First-principles data

Crystal; Space group; Case; Theory; V/N [Å^3/atom]; experimental value
Ga3AlP2Sb2; Cmm2; +3% uniaxial strain along [001]; B3LYP; 26; -
Ir4PdAuZn6; I4/mmm; +2% uniaxial strain along [001]; HSE06; 14; -
potassium gold fluoride (KAuF₆); R-3m; -; optPBE-vdW; 16; volume 14.83 Å³/atom (diffraction)
InSbSSe₂; P3m1; -; r²SCAN+rVV10; 25; -
hafnium cobalt zinc germanide (Hf₂CoZnGe₂); P3m1; -; PBEsol; 16; -
ScHfZn₄ intermetallic; P4/mmm; -; r²SCAN+SOC; 17; -
indium bismuth oxide (InBiO₄); Cmmm; -1.5% biaxial strain in the (001) plane; HISS; 13; -
strontium iridium arsenide (SrIr₂As₂); I4/mmm; -; PBEsol; 20; -
Ru₂AuGa₄ intermetallic; I4/mmm; -; r²SCAN+SOC; 16; -
3R-WSe2; R3m; -; rev-vdW-DF2; 21; WSe2 (P63/mmc): volume 20.15 Å³/atom (diffraction)
ZrAuPb intermetallic; P-6m2; -; HSE06; 22; -
Li2GeSe3; Imm2; -; r²SCAN+SOC; 24; -
InGaSTe2; Cc; -1.5% biaxial strain in the (001) plane; r2SCAN; 31; -
Ti₂Ru₃RhAl₂ intermetallic; I-4m2; -; PET-MAD-S 1.6 (machine-learned potential); 14; -
NbRuNiCu; Pmmm; -; SCAN; 13; -
Nb₄W₂Mo₃ intermetallic; P-3m1; -; PBEsol; 16; -
monoclinic Ga₂Se₃; -; +3% biaxial strain in the (010) plane; PET-OMat-S (machine-learned potential); 27; unstrained Ga2Se3 (Cc): volume 24.56 Å³/atom (diffraction)
Rb₂Ag₂SeTe; P-6m2; -2% biaxial strain in the (10-10) plane; HSE06; 32; -
Ag₄Sn intermetallic; I4/m; -; HSE06; 19; -
SiO2; Pnma; -; optPBE-vdW; 9; SiO2 (P3221): volume 12.55 Å³/atom (diffraction)
ordered Cd₀.₇₅Zn₀.₂₅S; P-43m; at 3 GPa; WC; 22; -
KLi₂SbSe₃S; Cm; -; PBEsol; 26; -
SrRuRhAs2; I-4m2; -; r2SCAN; 20; -
Pd₄AuSn intermetallic; C2/m; +1.5% uniaxial strain along [001]; HSEsol; 16; -
FrCs₃Br₄Cl₄; Amm2; -; r2SCAN; 42; -
diamond cubic Sn; -; at 1 GPa; MS-B86bl; 35; Sn (Fd-3m) at ambient pressure: volume 34.19 Å³/atom (diffraction)
Ca₁₀CuAg intermetallic; I4/mmm; -; BEEF-vdW; 37; -
Cd₅STe₃Se; P1; -; r2SCAN; 32; -
Ba2SrCu3O6; C2/m; +1.6% biaxial strain in the (100) plane; HSE06; 15; -
niobium tantalum molybdenum boride (NbTa₂MoB₄); Amm2; -; r2SCAN; 11; -
sodium bismuth hafnium oxide (NaBiHf₂O₆); Imm2; -1% uniaxial strain along [001]; HISS+SOC; 13; -
magnesium beryllium zinc sulfide (MgBeZn₄S₆); P3m1; -; PBEsol+U; 18; -